DFT results

GeLi2O3 in Cmc21 by r2SCANh => isotropic shear modulus 46.0 GPa, isotropic Young's modulus 115 GPa, isotropic Poisson's ratio 0.250, elastic constant C11 137 GPa, elastic constant C12 47.2 GPa, elastic constant C13 49.3 GPa
CaCu5-type LaNi5 in P6/mmm by optB88-vdW => isotropic shear modulus 57.0 GPa, isotropic Young's modulus 151 GPa, isotropic Poisson's ratio 0.320, elastic constant C11 205 GPa, elastic constant C12 113 GPa, elastic constant C13 91.0 GPa [lab value: shear modulus 59.2 GPa (ultrasound), Young's modulus 162.8 GPa (0 K, resonant ultrasound), Poisson's ratio 0.31 (ultrasound), C11 190 GPa (hexagonal), C12 96.9 GPa (hexagonal), C13 84.8 GPa (hexagonal)]
rocksalt IK by optB88-vdW => isotropic shear modulus 6.96 GPa, isotropic Young's modulus 17.8 GPa, isotropic Poisson's ratio 0.283, elastic constant C11 35.2 GPa, elastic constant C12 3.0 GPa, elastic constant C13 3.0 GPa [lab value: shear modulus 5.97 GPa (rock salt, single crystal, 295 K, Hill average of single-crystal constants, ultrasonic pulse), Young's modulus 14 GPa, Poisson's ratio 0.29 (polycrystal, 298 K), C11 27.1 GPa (ultrasonic pulse technique), C12 4.3 GPa (cubic, single crystal, 298 K)]
triclinic CuO4W in P-1 by revPBE+D3 => isotropic shear modulus 52.3 GPa, isotropic Young's modulus 134 GPa, isotropic Poisson's ratio 0.286, elastic constant C11 170 GPa, elastic constant C12 96.4 GPa, elastic constant C13 92.8 GPa